We ran PET-OMAD-S (machine-learned potential) on the tetragonal WGeSi(110) surface (I4mm, #107) (thickness t = 6.9 Å) and found that its surface energy σ is 1.97 J m-2.

When the rhombohedral PbCdTe$_{2}$(11$\bar{2}$0) surface (R$\bar{3}$m, #166) (thickness t = 11.2 Å) is calculated with RPBE (remark: doubtful: it includes the strain energy of another functional's geometry), the surface energy σ is 0.26 J m-2.

We ran DFT-PBE on a phosphorus-on-carbon substitution (next to 2 Nb and 4 Ta) in orthorhombic TaNbC$_{2}$ (Pmm2, #25) (1 out of 16) (remark: doubtful: it includes the strain energy of another functional's geometry) and found that its ΔE$_{sub}$ is -0.34 eV.

Measurements on bulk CaMgSi (Pnma) find a band gap of 0.26 eV (photoemission). When the (010) surface of CaMgSi (Pnma) (11.0 Å film) is calculated with hybrid DFT (HSE06), the calculated minimum direct band gap is 0.625 eV.

When tetragonal TiMoN (I4$_{1}$md, #109) is calculated with MACE-MPA-0 (machine-learned potential), the minimum optical phonon frequency ω$_{min}$ at the Γ point (imaginary modes negative) is 125.7 cm-1.

We ran DFT-PBEsol on the (001) surface of Sr2PdO3 (Immm) (12.7 Å film) and found that its electron affinity χ is 2.59 eV.

When the (010) surface of TaNbO5 (Cm) (5.8 Å film) is calculated with PBE0@PBE, the calculated minimum direct band gap is 5.260 eV.

Measurements on Pb (Fm-3m) find a mean surface energy of 0.56 J/m² (generally measured just below the melting point). When the (0001) surface of hcp Pb (P63/mmc) (17.9 Å film) is calculated with DFT-PBEsol, the surface energy σ is 0.37 J m-2.

We ran DFT-PBE on a two-dimensional (2D) nanosheet of monoclinic CoNiBr$_{4}$ (C2/m, #12) (thickness 1 layer) and found that its magnetic moment is 0.83 μB per atom.

We ran DFT-PBE on C substituting for N in Zr3N2 (R-3c) (1 in 12) and found that its near-Fermi-level density of states (DOS, window half-width ≈ 0.4 eV) is 0.493 states/eV per atom.

When rhombohedral InAlZnO$_{4}$ (R3m, #160) is calculated with DFT-PBE, the calculated energy gap is 1.82 eV.

We ran optB88-vdW on an yttrium-on-barium substitution in rhombohedral BaSrF$_{4}$ (R$\bar{3}$m, #166) (1 out of 4) (remark: doubtful) and found that its total spin moment per cell is 0.111 μ_B and its maximum local spin moment is 0.010 μ_B.

We ran DFT (r2SCAN) on CsCl-type ScRu and found that its ν$_{H}$ is 0.333, its v$_{L}$ (polycrystal) is 5.521 km s⁻¹, its aggregate shear-wave velocity V$_{S}$ is 2.761 km s⁻¹ and its elastic Debye temperature θ$_{D}$ is 363.8 K.

When neutral silicon on the germanium site (site 2 of 4) in trigonal Sn$_{3}$Ge$_{4}$Si$_{5}$ (P3m1, #156) (cell size N$_{atoms}$ = 36) is calculated with DFT-PBE, the calculated energy gap between occupied and unoccupied states is 0.055 eV.

We ran DFT-PBE on the orthorhombic tungsten diphosphide(010) surface (Cmc2$_{1}$, #36) (thickness t = 22.3 Å) and found that its vacuum work function is 4.94 eV.

We ran DFT-PBE on K2TaNbO6 (P4/mmm) and found that its formation enthalpy is -2.66 eV per atom.

When tetragonal Sn$_{3}$CSi$_{12}$ (I$\bar{4}$m2, #119) is calculated with GFN1-xTB (tight binding), the volume is 21.6 Å³ per atom.

We ran HSE06@PBE on a two-dimensional (2D) nanosheet of orthorhombic boron nitride (Fmm2, #42) (3L) and found that its valence band maximum below the vacuum level is 6.51 eV.

When the hexagonal Ag$_{2}$GaSn(11$\bar{2}$0) surface (P$\bar{6}$m2, #187) (thickness t = 8.1 Å) is calculated with DFT-PBE, the surface energy σ is 0.36 J m-2.

We ran DFT-PBEsol on the red zinc diphosphide(001) surface (thickness t = 4.6 Å) and found that its valence band maximum below the vacuum level is 5.05 eV.

We ran DFT-PBEsol on the tetragonal YRh$_{2}$Ge$_{2}$(100) surface (I4/mmm, #139) (thickness t = 4.1 Å) and found that its vacuum work function is 4.43 eV.

When monoclinic Mn$_{2}$Fe$_{2}$Co (Cm, #8) is calculated with MACE-MPA-0 (machine-learned potential), the G$_{VRH}$ is 83.36 GPa, the E$_{Hill}$ is 203.0 GPa, the ν$_{H}$ is 0.218, the v$_{L}$ (polycrystal) is 5.190 km s⁻¹, the aggregate shear-wave velocity V$_{S}$ is 3.118 km s⁻¹ and the elastic Debye temperature θ$_{D}$ is 463.6 K.

We ran PW91 on MgZn2-type KAu$_{2}$ and found that its near-Fermi-level density of states (DOS, window half-width ≈ 0.4 eV) is 0.249 states/eV per atom.

When a gold-on-platinum substitution in cubic Mo$_{6}$PtAl (Pm$\bar{3}$, #200) (1 out of 4) is calculated with DFT-PBEsol, the near-Fermi-level density of states (DOS, window half-width ≈ 0.4 eV) is 0.642 states/eV per atom.